{"formula": "Ba₂AsTaO₆", "sg": "Pmm2", "xc": "PBEsol", "remark": "without LO-TO splitting", "highest phonon wavenumber at q = 0 (without LO–TO splitting) [cm-1]": 691}
{"formula": "InBP2", "sg": "P-4m2", "xc": "PBEsol+D3(BJ)", "remark": "without LO-TO splitting", "highest phonon wavenumber at q = 0 (without LO–TO splitting) [cm-1]": 650}
{"formula": "SrAuSi3", "sg": "I4mm", "case": "+2.25% biaxial strain in the (001) plane, other dimensions held", "xc": "PET-OMAD-S (machine-learned potential)", "remark": "without LO-TO splitting", "highest phonon wavenumber at q = 0 (without LO–TO splitting) [cm-1]": 343}
{"formula": "NaCl-type InTe", "xc": "PBEsol", "remark": "without LO-TO splitting", "highest phonon wavenumber at q = 0 (without LO–TO splitting) [cm-1]": 89}
{"formula": "ScGaAl₂N₄", "sg": "Pm", "case": "under biaxial strain of +1.6% in the (001) plane", "xc": "PBE", "remark": "without LO-TO splitting", "highest phonon wavenumber at q = 0 (without LO–TO splitting) [cm-1]": 678}
{"formula": "ordered MgSe₀.₂₅Te₀.₇₅", "sg": "P3m1", "case": "(0001) biaxial strain, ε∥ = +1%, ε⊥ = 0", "xc": "PBE", "remark": "without LO-TO splitting", "highest phonon wavenumber at q = 0 (without LO–TO splitting) [cm-1]": 288}
{"formula": "MoSi2-type OsAl₂", "case": "under biaxial strain of +0.8% in the (001) plane", "xc": "PBEsol", "remark": "without LO-TO splitting", "highest phonon wavenumber at q = 0 (without LO–TO splitting) [cm-1]": 464}
{"formula": "MnCoNi₂", "sg": "R3m", "xc": "MEAM (force field)", "remark": "without LO-TO splitting", "highest phonon wavenumber at q = 0 (without LO–TO splitting) [cm-1]": 311}
{"formula": "wurtzite InAs", "sg": "P63mc", "case": "-3% biaxial strain in the (0001) plane, other dimensions held", "xc": "GFN1-xTB (tight binding)", "remark": "without LO-TO splitting", "highest phonon wavenumber at q = 0 (without LO–TO splitting) [cm-1]": 260, "expt.": "InAs (P63mc): highest zone-centre phonon = 217.2 cm⁻¹ (nanostructure, 78 K, Raman scattering)"}
{"formula": "In₈Te₃Se₃S₂", "sg": "Pm", "xc": "PET-MAD-S 1.6+D3(BJ) (machine-learned potential)", "remark": "without LO-TO splitting", "highest phonon wavenumber at q = 0 (without LO–TO splitting) [cm-1]": 285}
{"formula": "In₃GaAl₂Sb₆", "sg": "P4̄m2", "case": "under biaxial strain of +2% in the (001) plane", "xc": "r2SCAN", "remark": "without LO-TO splitting", "highest phonon wavenumber at q = 0 (without LO–TO splitting) [cm-1]": 309}
{"formula": "PbCdSe2", "sg": "R-3m", "xc": "LDA", "remark": "without LO-TO splitting", "highest phonon wavenumber at q = 0 (without LO–TO splitting) [cm-1]": 156}
{"formula": "Cd₄SSe₂Te", "sg": "Pmm2", "xc": "PET-OMAD-S+D3(BJ) (machine-learned potential)", "remark": "without LO-TO splitting", "highest phonon wavenumber at q = 0 (without LO–TO splitting) [cm-1]": 265}
{"formula": "Fe4CoPtNi2", "sg": "P4mm", "xc": "PET-OMat-S (machine-learned potential)", "remark": "without LO-TO splitting", "highest phonon wavenumber at q = 0 (without LO–TO splitting) [cm-1]": 247}
{"formula": "ordered Ge₀.₆₂₅Si₀.₃₇₅", "sg": "P3m1", "case": "under uniaxial strain of -3.6% in the [0001] direction", "xc": "GFN1-xTB (tight binding)", "remark": "without LO-TO splitting", "highest phonon wavenumber at q = 0 (without LO–TO splitting) [cm-1]": 434}
{"formula": "NiPd", "sg": "P-6m2", "xc": "EAM (force field)", "remark": "without LO-TO splitting", "highest phonon wavenumber at q = 0 (without LO–TO splitting) [cm-1]": 248}